Compound, Symmetry, Case, Method, Volume per atom [Å^3/atom], lab value
V2Cr3, I4/mmm, +0.5% biaxial strain in the (110) plane, HSE06, 11.8, -
Al6SbAs5, "Cm, No. 8", -, PET-MAD-S 1.6 (machine-learned potential), 24.7, -
TiGe, "P4/mmm, No. 123", -, PBEsol, 16.8, -
CuS, "P63mc, No. 186", -2.4% equibiaxial strain in (0001), HSE06, 17.1, unstrained CuS (P63/mmc): volume = 16.97 Å³/atom (diffraction)
LaScAsTe, R3m, -, PBEsol, 26.1, -
SrBi2O6, "P-31m, No. 162", -, r²SCAN, 16.0, volume = 15.77 Å³/atom (diffraction)
HfZr2SnC4, "P3m1, No. 156", -, r²SCAN, 16.2, -
MgCdZnTe3, "R3m, No. 160", -, SevenNet-l3i5+D3(BJ) (machine-learned potential), 32.0, -
Ba4PoTe3, "Pm-3m, No. 221", -, optPBE-vdW, 44.9, -
TaRhPtZn, "I-4m2, No. 119", -, r²SCAN, 14.8, -
MgHfRh4Zn2, "P4/mmm, No. 123", -, PBEsol, 14.3, -
TiHf2Ge6, "C222, No. 21", -, r²SCAN, 17.0, -
coloradoite (HgTe), -, -, r²SCAN, 35.6, volume = 33.85 Å³/atom (diffraction)
SbS2, "C2/m, No. 12", -, rVV10, 24.6, -
CdHgSe2, I-42d, -, HSE06, 29.2, -
Hg2SnSiP4, "I-4, No. 82", -, r²SCAN, 23.2, -
CdHg4Zn3S8, "R3m, No. 160", -, Stillinger-Weber (force field), 22.9, -
Sr2NH, R3m, -, SOGGA, 19.3, -
GeClI, "Pnma, No. 62", -, r2SCAN+rVV10, 30.2, -
Au2Cu, C2/m, -, r²SCAN, 15.6, -
WAl2, "Cmcm, No. 63", pressurized to 6 GPa, PBEsol, 14.4, -
1T-PtS2, P-3m1, -3% biaxial strain in the (10-10) plane, SCAN+rVV10, 18.0, unstrained PtS2 (P-3m1): volume = 18.26 Å³/atom (diffraction)
BTaO4, F-43m, -, LDA+U, 17.9, BTaO4 (I41/amd): volume = 8.82 Å³/atom (diffraction)
Hf4CN2, I-4m2, -, HSEsol, 13.3, -
Ti3WN2, "Imma, No. 74", -, HSE06, 12.0, -
HfPdAgIn, "F-43m, No. 216", -, HSE06, 18.3, -
SrMgCdInSn, "C2, No. 5", -, r²SCAN, 27.6, -
Ta3Ni2, "I4/mmm, No. 139", -, optB86b-vdW, 15.1, -
B8 AlAs, -, -, MACE-MPA-0 (machine-learned potential), 18.6, AlAs (F-43m): volume = 22.67 Å³/atom (diffraction)
BaIr2Cd, "R-3m, No. 166", -, PBEsol, 25.4, -
Cu2GeSSe2, Imm2, -, r²SCAN, 20.4, -
ScIn2AlN4, "R-3m, No. 166", +3.6% equibiaxial strain in (0001), LDA, 11.5, -